First-principles data

DFT-PBEsol predicts that W2TeS6O3 (Cmmm) has a formation energy per atom of -0.5 eV atom⁻¹. revPBE gives Pb2HfSnO6 (P4/mmm, #123) a formation energy per atom of -1.8 eV atom⁻¹. TPSS predicts that CaZn2P2 (P-3m1, #164) (remark: doubtful: it includes the strain energy of another functional's geometry) has a formation energy per atom of -0.7 eV atom⁻¹. PET-OMAD-S (machine-learned potential) gives As3AlB2N6 (Amm2, #38) (remark: doubtful: it includes the strain energy of another functional's geometry) a formation energy per atom of 0.1 eV atom⁻¹. PET-OMAD-S (machine-learned potential) predicts that TlGaSeTe (Fmmm, #69) has a formation energy per atom of -0.4 eV atom⁻¹. PET-MAD-S 1.6 (machine-learned potential) predicts that ZrNb3Si4 (Pm, #6) has a formation energy per atom of -0.7 eV atom⁻¹. DFT-PBEsol gives ScMn2AlAs (I4mm, #107) (ferromagnetic) a formation energy per atom of -0.4 eV atom⁻¹. DFT-PBEsol gives Hf3Zr2CN4 (Immm, #71) a formation energy per atom of -1.8 eV atom⁻¹. MACE-MPA-0 (machine-learned potential) predicts that BTaC2 (R3m, #160) (remark: doubtful: it relaxed to a cell whose proportions differ from the given one's by over 8%) has a formation energy per atom of 0.5 eV atom⁻¹. rev-vdW-DF2 predicts that W2MoHfS8 (P3m1, #156) (remark: doubtful: it includes the strain energy of another functional's geometry) has a formation energy per atom of -1.1 eV atom⁻¹. PET-MAD-S 1.6 (machine-learned potential) gives YGa2N3 (P-3m1, #164) a formation energy per atom of -0.7 eV atom⁻¹. DFT-PBE predicts that Zn6STe5 (Cm, #8) has a formation energy per atom of -0.5 eV atom⁻¹. DFT-r2SCAN predicts that CSi2O6 (C2) (remark: doubtful: it includes the strain energy of another functional's geometry) has a formation energy per atom of -2.3 eV atom⁻¹. LAK gives Sc2InGa2N5 (R-3m) (remark: doubtful: it includes the strain energy of another functional's geometry) a formation energy per atom of -0.9 eV atom⁻¹. DFT-PBE predicts that ZrNbMoN3 (P21/m, #11) (remark: doubtful: it includes the strain energy of another functional's geometry) has a formation energy per atom of -1.1 eV atom⁻¹. DFT-r2SCAN predicts that BaFe2P2 (I4/mmm, #139) (remark: doubtful: it includes the strain energy of another functional's geometry) has a formation energy per atom of -0.7 eV atom⁻¹. rev-vdW-DF2 predicts that rock salt lithium chloride has a formation energy per atom of -2.0 eV atom⁻¹. Experiment gives LiCl (Fm-3m) a formation enthalpy of -408.3 kJ/mol, or -2.116 eV per atom (at 298 K). DFT (LDA) predicts that Hf2N2O (P-1, #2) (remark: doubtful: it includes the strain energy of another functional's geometry) has a formation energy per atom of -2.5 eV atom⁻¹. SevenNet-l3i5 (machine-learned potential) gives CaPdO2 (P4/mmm, #123) a formation energy per atom of -1.6 eV atom⁻¹. RPBE predicts that antiperovskite Co3GaN has a formation energy per atom of -0.1 eV atom⁻¹. DFT-r2SCAN predicts that YSc2InN4 (P4/mmm, #123) has a formation energy per atom of -1.5 eV atom⁻¹. rev-vdW-DF2 predicts that Ti2S3Se (P3m1, #156) has a formation energy per atom of -1.4 eV atom⁻¹. DFT-PBE predicts that InGa6Sb7 (R3m) has a formation energy per atom of -0.1 eV atom⁻¹. MACE-MPA-0 (machine-learned potential) gives AsGaAl2N4 (Pm) a formation energy per atom of -0.6 eV atom⁻¹. DFT-PBEsol predicts that KSrHfBiO6 (F-43m, #216) (remark: doubtful: it includes the strain energy of another functional's geometry) has a formation energy per atom of -2.3 eV atom⁻¹. DFT (LDA) predicts that Pb2InPO6 (P4/mmm, #123) has a formation energy per atom of -1.6 eV atom⁻¹. DFT-r2SCAN gives Li2BiNbO6 (R3) (remark: doubtful: it includes the strain energy of another functional's geometry) a formation energy per atom of -2.0 eV atom⁻¹. LAK predicts that In2Al2As2SbP (P1) (P1 order with 67% unlike pairs) (remark: doubtful: it includes the strain energy of another functional's geometry) has a formation energy per atom of -0.4 eV atom⁻¹. DFT-PBEsol predicts that RuPtNi2Ge4 (Pm, #6) has a formation energy per atom of -0.4 eV atom⁻¹. MACE-MPA-0 (machine-learned potential) gives NbCo2Al (P4/mmm, #123) a formation energy per atom of -0.4 eV atom⁻¹. PET-OMat-S (machine-learned potential) predicts that Fe3Cu (Cmmm, #65) has a formation energy per atom of 0.1 eV atom⁻¹. DFT-PBE predicts that cubic cesium lead trichloride has a formation energy per atom of -1.6 eV atom⁻¹.